Computed values

| crystal | symmetry | case | method | remark | result | experiment |
|---|---|---|---|---|---|---|
| SrMg8Ir4 | I4/mmm | neutral vacancy on the Ir sublattice (V_{Ir}), 52-site supercell | optB88-vdW | doubtful: the cell's symmetry or starting geometry may have kept it from a lower structure | DOS near EF (about ±0.4 eV) 0.648 states/eV per atom | - |
| NbW3CoNi3Ge4 | Pm | - | DFT (LDA) | doubtful: it includes the strain energy of another functional's geometry | excess enthalpy over a mechanical mixture of Pm NbW3Ni4Ge4 and Pm NbW3Co4Ge4 6.093 meV atom⁻¹ | - |
| ScPd14Ag | P4/mmm | neutral vacancy on the Pd sublattice (V_{Pd}) (site 4 of 5), 32-site supercell | DFT-PBEsol | - | DOS near EF (about ±0.4 eV) 1.212 states/eV per atom | - |
| Y2Co3Ge(10-10) surface | P63/mmc | d_slab = 9.0 Å | DFT-r2SCAN | - | DOS near EF (about ±0.2 eV) 0.659 states/eV per atom; spin polarization ratio near the Fermi energy -24.90 %; largest on-site spin moment 1.804 μB | - |
| CaGeSeO6(11-20) surface | P312 | d_slab = 9.8 Å | rVV10 | - | electron affinity (EA) 5.0 eV | - |
| Ta4NbW11 | P-4m2 | - | DFT-HSE06 | - | DOS near EF (about ±0.4 eV) 0.403 states/eV per atom | - |
| ScCu8Sn3 | P3m1 | neutral vacancy on the Sn sublattice (V_{Sn}) (next to 12 Cu and 4 Sn), 36-site supercell | DFT-r2SCAN | - | average outward displacement of the defect's nearest neighbors -0.069 Å; maximum atomic displacement in the host lattice 0.404 Å | - |
| tetragonal strontium cobalt tungstate(100) surface | - | d_slab = 5.5 Å | r2SCAN+rVV10 | not the ground state | electron affinity (EA) 3.6 eV | - |
| TiMo3 | Fm-3m | (110) surface, 6.6 Å film | EAM (force field) | - | surface energy per unit area 1.9 J m-2 | - |
| FeTeO3F | P21/c | - | DFT-PBEsol | not the ground state | calculated maximum gap around the Fermi energy 0.470 eV; calculated HOMO-LUMO energy gap ΔEHL 0.470 eV | - |
| ordered La2AsTe0.5S0.5(110) surface | Imma | d_slab = 9.2 Å | HISS | doubtful | work function φ 2.7 eV | - |
| Zr4Co7Ge3Si3 | R3m | neutral Si-on-Co antisite (6-fold site), 34-atom cell | DFT (LDA) | - | DOS near EF (about ±0.4 eV) 0.650 states/eV per atom | - |
| CaAgRhH6 | F-43m | substitutional In impurity at the Ca site (In_{Ca}), 1 out of 8 | MACE-MPA-0 (machine-learned potential) | - | substitutional energy 2.7 eV | - |
| NbRu5 | Cmmm | (100) surface, 3.8 Å film | optB88-vdW | - | work function φ 4.2 eV | - |
| Ag4Cu | P4/mmm | - | r2SCAN+D3(BJ) | - | E_form 0.1 eV per atom | - |
| ScAgGa | - | film, in (100) orientation,, t_film ≈ 9 Å, surface ∥ parent {11-20}_hex, Au replacing the outermost Ag | AM05 | - | work function φ 4.2 eV | - |
| inverse perovskite Sr3SnO | - | substitutional Ge impurity at the Sn site (Ge_{Sn}), 1 out of 7 | DFT-HSE06 | - | calculated HOMO-LUMO energy gap ΔEHL 0.190 eV | - |
| B19 TiAu martensite(100) surface | - | d_slab = 9.2 Å | DFT-HSE06 | doubtful: it includes the strain energy of another functional's geometry | surface energy per unit area 1.6 J m-2 | - |
| ZrS | I41md | Hf substituting for Zr, 1 in 18 | MACE-MPA-0 (machine-learned potential) | - | substitutional energy 0.3 eV | - |
| Ta5VC3 | P3m1 | neutral vanadium-on-Ta antisite (site 3 of 5), 36-site supercell | r2SCAN+SOC | - | DOS near EF (about ±0.4 eV) 0.307 states/eV per atom | - |
| ordered Si0.5Ge0.3Sn0.2 | Cm | neutral Si-on-Sn antisite (Si_{Sn}) (next to 2 Ge and 2 Si), 30-site supercell | DFT-r2SCAN | - | calculated maximum gap around the Fermi energy 0.421 eV; calculated HOMO-LUMO energy gap ΔEHL 0.421 eV | - |
| Co2AgAl(11-20) surface | P-6m2 | d_slab = 6.7 Å | DFT-PBEsol | - | DOS near EF (about ±0.2 eV) 1.046 states/eV per atom; spin polarization ratio near the Fermi energy -44.16 %; largest on-site spin moment 1.469 μB | - |
| inverse Heusler Fe2NiGa | - | - | DFT-r2SCAN | - | volume per atom 12 Å^3/atom | Fe2NiGa (Fm-3m): volume = 12.07 Å³/atom (diffraction) |
| Hf5ZrC3O2 | P1 | - | DFT-r2SCAN | - | polycrystalline transverse sound velocity 3.230 km/s; Debye temperature from elastic constants 450.7 K | - |